Simulation summary

MACE-MPA-0 (machine-learned potential) gives Ba$_{4}$PtP [P2/m, #10] (+1% biaxial strain parallel to (010)) an average volume per atom of 49.7 Å³ per atom.
r²SCAN+D3(BJ) gives Ga$_{2}$AlTe$_{3}$ [C2/m, #12] (under uniaxial strain of +2.4% in the [010] direction) an average volume per atom of 31.2 Å³ per atom.
optB86b-vdW gives LaAg2Au2 [Immm] an average volume per atom of 21.4 Å³ per atom.
r2SCAN gives Cs$_{3}$Au$_{2}$Cl$_{2}$Br$_{3}$ [I4/mmm, #139] an average volume per atom of 37.3 Å³ per atom.
r2SCAN predicts that Ag2Ru5 [I4/mmm] has an average volume per atom of 14.6 Å³ per atom.
BEEF-vdW gives Ti$_{3}$Zn$_{6}$Si$_{2}$Ge [C2/m, #12] an average volume per atom of 14.8 Å³ per atom.
HSE06 predicts that V$_{3}$B$_{4}$ [Immm, #71] (under uniaxial strain of +2% in the [100] direction) has an average volume per atom of 8.4 Å³ per atom. Measurements on unstrained V3B4 (Immm) find a volume of 8.52 Å³/atom (diffraction).
HSE06 gives Ca$_{2}$RhPt$_{3}$ [R$\bar{3}$m, #166] an average volume per atom of 18.3 Å³ per atom.